Simulation summary

At the PW91 level, half-Heusler YNiBi in F-43m shows a Poisson's ratio (Hill average) of 0.249, a longitudinal speed of sound in a polycrystal of 4.099 km/s, a transverse speed of sound in a polycrystal of 2.368 km/s and an elastic Debye temperature of 276.2 K.
At the GFN1-xTB (tight binding) level, AlB₅N₆ in P6̄2m (+3% strain along [11̄00], no Poisson relaxation) shows an energy relative to the unstrained cell of 17.31 meV/atom and a uniaxial stress, positive in tension of 17.49 GPa.
At the DFT (PBEsol) level, TiPtNi₂Si₄ in Pm shows a density of 7.056 g/cm³, a mean distance to the nearest neighbour of 2.331 Å, a lattice constant a of 5.049 Å, a lattice constant b of 3.511 Å, a lattice constant c of 6.447 Å and a β of the conventional cell of 103.3 °.
According to SCAN, InGaNAs in P3m1 has a density of states within about 0.2 eV of the Fermi level of 0.095 states/eV per atom.
According to r2SCAN meta-GGA, SrPbTi₂O₆ in P4/mmm (biaxially strained by -3% in the (001) plane) has a volume of 12 Å³/atom.
At the DFT (PBE) level, Pb3PtS8 in R-3m shows a lowest optical phonon at the zone centre (negative if imaginary) of 40.18 cm⁻¹.
At the PBE+U level, Ag₂Ni₃NbO₈ in R3̄m shows a net moment of 0.2 μB/atom.
Experimentally, BiTeI (trigonal layered ambient-pressure phase, P3m1) has a highest zone-centre phonon of 150 cm⁻¹ (single crystal, polarised Raman spectroscopy). According to PBE+D3(BJ), BiTeI in P63mc (remark: without LO-TO splitting) has a top optical phonon of 155 cm-1.
At the DFT-LDA level, WMoS₂Se₂ in P6̄m2 (remark: doubtful: it includes the strain energy of another functional's geometry) shows an energy of formation of -0.9 eV/atom.
According to DFT (PBE), TiSi₃O₈ in R3̄m (R3̄m configuration, 38% heteroatomic pairs) has a volume of 19 Å³/atom.
According to PET-OMat-S (machine-learned potential), VW in Cmmm has a volume of 15 Å³/atom.
At the DFT (PBEsol) level, Li₂BiSbS₆ in R3̄ shows a volume of 21 Å³/atom.
At the r2SCAN meta-GGA level, ZrNbN₂ in I4₁/amd shows a computed band gap of 0.0 eV.
At the DFT (PBEsol) level, Hf₂ZrTi₃N₆ in Cm (biaxially strained by +2% in the (001) plane) shows a longest distance from Ti to its first shell of neighbours of 2.373 Å and a strain normal to the (001) plane of -1.343 %.
At the GFN1-xTB (tight binding) level, GaAlP₂ in P3m1 (1 GPa) (remark: without LO-TO splitting) shows a top optical phonon of 381 cm-1.
According to PBEsol0, LiCuO₂ in R3̄m (remark: not the ground state) has a largest spin moment on one atom of 0.964 μB.
At the GFN1-xTB (tight binding) level, Ge₁₁C₃ in Cm shows a volume of 19 Å³/atom.
Experimentally, TiO2 (P42/mnm) has a volume of 10.38 Å³/atom (diffraction). At the DFT (PBE) level, TiO₂ (titanium dioxide) in R32 shows a volume of 23 Å³/atom.
At the PET-OMat-S (machine-learned potential) level, La₂GaAl₂As in Imm2 shows a volume of 24 Å³/atom.
At the PET-OMat-S (machine-learned potential) level, TiMoN in P3m1 shows a shear modulus (Hill average) of 103.0 GPa, a Young's modulus (Hill average) of 267.9 GPa, an elastic constant C11 of 412.1 GPa, an elastic constant C12 of 106.7 GPa, an elastic constant C13 of 147.8 GPa and an elastic constant C33 of 384.4 GPa.
According to rSCAN, CaH2O2 in P-3m1 (+0.75% biaxial strain in the (0001) plane) has a mean electron mass of 0.49 m_e.
According to DFT-LDA, Ti3Ni3Al2 in Pm (+2% biaxial strain in the (001) plane, other dimensions held) has a density of states within about 0.2 eV of the Fermi level of 0.923 states/eV per atom.
At the SevenNet-0 (machine-learned potential) level, RuTaO₄ in P2₁/c shows a lowest optical phonon at the zone centre (negative if imaginary) of -55.89 cm⁻¹.
According to PBE+D3(BJ), InGa3Al2P6 in P-4m2 (-3% biaxial strain in the (110) plane) has a computed smallest direct gap of 1.212 eV.
According to DFT (PBE), ZrPd₆Ge₃Si₃ in P6̄m2 has a volume of 16 Å³/atom.
In the lab, In0.5Ga0.5N (alloy, wurtzite, P63mc) shows a band gap of 1.75 eV (film, 295 K, optical absorption). At the HSE06@PBE level, InGaN₂ in P4̄m2 (biaxially strained by -3% in the (001) plane) shows a computed smallest direct gap of 1.197 eV.
At the r2SCAN meta-GGA level, Ge₂ZrTiO₆ in I4mm shows an energy of formation of -2.4 eV/atom.
According to r2SCAN meta-GGA, YLuTa2O8 in C2 (+3% uniaxial strain along [010]) (remark: doubtful) has a mean electron mass of 1.46 m_e.
According to DFT (PBE), Pb₂MgMoO₆ in I4/m has a volume of 13 Å³/atom.
According to DFT (PBEsol), CaMg₄Nd in F4̄3m (remark: not the ground state) has a net moment of 0.7 μB/atom.
According to DFT (PBEsol), IrPt₂PdSi₄ in Pm (-1.5% strain along [010], no Poisson relaxation) has a density of states within about 0.2 eV of the Fermi level of 0.234 states/eV per atom, an energy relative to the unstrained cell of 2.780 meV/atom and a uniaxial stress, positive in tension of -4.121 GPa.
According to DFT (PBE), Pt₃Pb₂TeS in R3m (-1.5% strain applied along the [0001] axis) has a mean transverse strain of 0.862 %.